crystal	space group	system	theory	remark	result	experimental value
Ti2Ta2O9 (100) surface	C2/c	-	r²SCAN	-	surface energy γ 1.13 J/m2	-
La4O4TeSe	P4/mmm	-	evGW0 from r2SCAN	-	minimum vertical QP gap in eigenvalue-only self-consistent GW with fixed W (evGW0) 4.10 eV	-
Hg4BeSe5	I-4	-	r2SCAN+rVV10	-	D_calc 7.72 g/cc; decomposition energy (negative if stable) 35 meV/atom; cohesive energy of the solid 2.39 eV per atom	-
BaAu2SnSe4 (001) surface	C222_1	-	r²SCAN	-	surface energy γ 0.32 J/m2	-
Bi4O7	P-1	(-112) surface	r²SCAN	perhaps lowered by a distortion	surface energy γ 0.65 J/m2	-
Sc4Zr9S24 (001) surface	C2/m	-	r2SCAN+rVV10	-	surface energy γ 0.29 J/m2	-
LiSr2CuAs2	P-6m2	(10-12) surface	r2SCAN+rVV10	-	surface energy γ 0.92 J/m2	-
CaLa7Bi7TeO32	P1	-	r²SCAN	-	formation enthalpy -2.12 eV per atom	-
TlY3O6	R-3	-	r²SCAN	-	mean atomic volume 15.0 A^3/atom	-
NaPd7CdTlB2	Pmma	-	r²SCAN	-	mean atomic volume 15.3 A^3/atom	-
Cs6Li5AlAs2Te2Se2 (010) surface	Ibam	-	band alignment in G0W0 (on r2SCAN's bands)	-	IP (G0W0) 2.56 eV; electron affinity χ of the lowest-energy surface from G_0W_0 -0.40 eV	-
Ca3Ga3Ge2SbO14 (20-21) surface	P321	-	r²SCAN	may be polar	surface energy γ 1.32 J/m2	-
TlAg16Ga7B8O32 (100) surface	P1	-	r²SCAN	-	surface energy γ 0.51 J/m2	-
Bi3SbTe6	P2_1/m	-	G0W0 with spin-orbit coupling	-	calculated E_gap 0.61 eV	-
MoGeSi (101) surface	Pnma	-	r²SCAN	-	vacuum work function 4.62 eV	-
Mn5Ge3	I4/mcm	-	r²SCAN	-	highest magnetic moment on any atom 3.54 μ_B; μ_0M_s 0.00 T; absolute spin polarisation at the Fermi level 0.00 %; ferromagnetic stabilization energy relative to the lowest competing magnetic order -40 meV per magnetic atom	Mn5Ge3 (P63/mcm): saturation magnetisation 1.24 T; Mn5Ge3 (hexagonal D8_8 Mn5Si3-type, P63/mcm): ordered moment 2.6 μB (for Mn, magnetometry)
Ir5Si3	P6_3/mmc	-	r²SCAN	-	mean atomic volume 14.2 A^3/atom	-
LaGe	Cmcm	-	r²SCAN	-	D_calc 6.50 g/cc; decomposition energy (negative if stable) 11 meV/atom; cohesive energy of the solid 4.84 eV per atom; density of states at the Fermi level 0.55 per eV per atom	-
HfCuSi (101) surface	Pnma	-	r²SCAN	-	surface energy γ 2.10 J/m2	-
niobium carbide (NbC)	P-6m2	-	r²SCAN	-	D_calc 7.47 g/cc; cohesive energy of the solid 7.23 eV per atom; density of states at the Fermi level 0.48 per eV per atom	NbC (Fm-3m): density 7780 kg/m³ (298 K); NbC (NaCl type, Fm-3m): cohesive energy 8.31 eV per atom
Hg7Zn8MnSe8S8 (0001) surface	R3m	-	r2SCAN+rVV10	may be polar	surface energy γ 0.77 J/m2	-
Ti5V4C6	C2/m	Vac(C)[0], C-rich	r²SCAN	-	E_f 2.51 eV	-
lithium bismuthate (LiBiO3)	Pccn	-	r2SCAN+rVV10	-	D_calc 7.57 g/cc; decomposition energy (negative if stable) -6 meV/atom; cohesive energy of the solid 3.94 eV per atom	-
HfBeSi	P63/mmc	-	r²SCAN	-	bulk modulus K 153 GPa	-
La16AgBiIn14O48	P1	-	r2SCANh	-	calculated E_gap 1.70 eV	-
Rb3Ba5TiNb2VO15(O2)	P1	-	r²SCAN	-	calculated E_gap 3.46 eV	-
NiPt2	P-3m1	no spin	r2SCAN+rVV10	-	formation enthalpy -0.02 eV per atom	-
Ce2ZrO6	C2/c	-	r²SCAN	-	bulk modulus K 155 GPa	-
Ta3SbSe3	P63/m	-	r2SCAN+rVV10	-	mean atomic volume 22.7 A^3/atom	-
FeGaO3	R-3	-	r2SCAN+U+rVV10	-	highest magnetic moment on any atom 3.96 μ_B; μ_0M_s 0.00 T; ferromagnetic stabilization energy relative to the lowest competing magnetic order -15 meV per magnetic atom	FeGaO3 (Pc2_1n, Pna21): ordered moment 4.5 μB (for Fe, Fe2 site); FeGaO3 (orthorhombic Pc2_1n, Pna21): saturation moment per atom 0.09 μB (ceramic, 5 K, vibrating sample magnetometry)
Ni5Ta3O12	Cc	-	r2SCAN+U	-	net magnetization 0.00 μB/atom	-
Hg2Ni3O8	C2/m	-	r2SCAN+U	-	net magnetization 0.00 μB/atom	-